Simulation summary

At the PBE level, YScAl2O6 (C2/c) (without spin polarization) shows a volume of 12.0 Å³ per atom.

According to PBE, Ba2IrZn3As4 (C2/m) has a volume of 22.9 Å³ per atom.

According to r2SCAN+rVV10, LaRhSi (P2_13) has a volume of 21.6 Å³ per atom.

At the r²SCAN level, BaSi2 (P6/mmm) shows a volume of 25.2 Å³ per atom. When it is measured, the volume is 26.87 Å³/atom (diffraction).